Mn3Ge (Pm-3m) by BLYP → mean density of states in a window of roughly ±0.2 eV centred on E_F 1.163 states/eV per atom, Fermi velocity averaged over the Fermi surface 1.850 10⁵ m/s, spin polarization near E_F 48.05 %, largest on-site spin moment 1.808 Bohr magnetons [experiment: ordered moment 0.87 μB (powder, for Mn, saturation magnetisation per Mn)]
ordered Mg0.25Cd0.5Zn0.25Se (P3m1) by rSCAN → calculated energy band gap 1.54 eV
Ga2AlBN4 (Pm), -1% equibiaxial strain in (001) by DFT (PBEsol) → CBM effective mass 0.36 m₀
ordered W0.5Mo0.5S2 (Pmma) by rev-vdW-DF2 → V/N 18.0 Å^3/atom